RhTe6Cl3 (R-3c): theory against experiment

### Lattice constant a
| source | value | notes |
|---|---|---|
| r2SCAN+D3(BJ) | 14.4 Å | calculated |
| experiment | 14.248 Å | single crystal, 293 K, single-crystal X-ray diffraction |

### Lattice constant c
| source | value | notes |
|---|---|---|
| r2SCAN+D3(BJ) | 9.704 Å | calculated |
| experiment | 9.677 Å | single crystal, 293 K, single-crystal X-ray diffraction |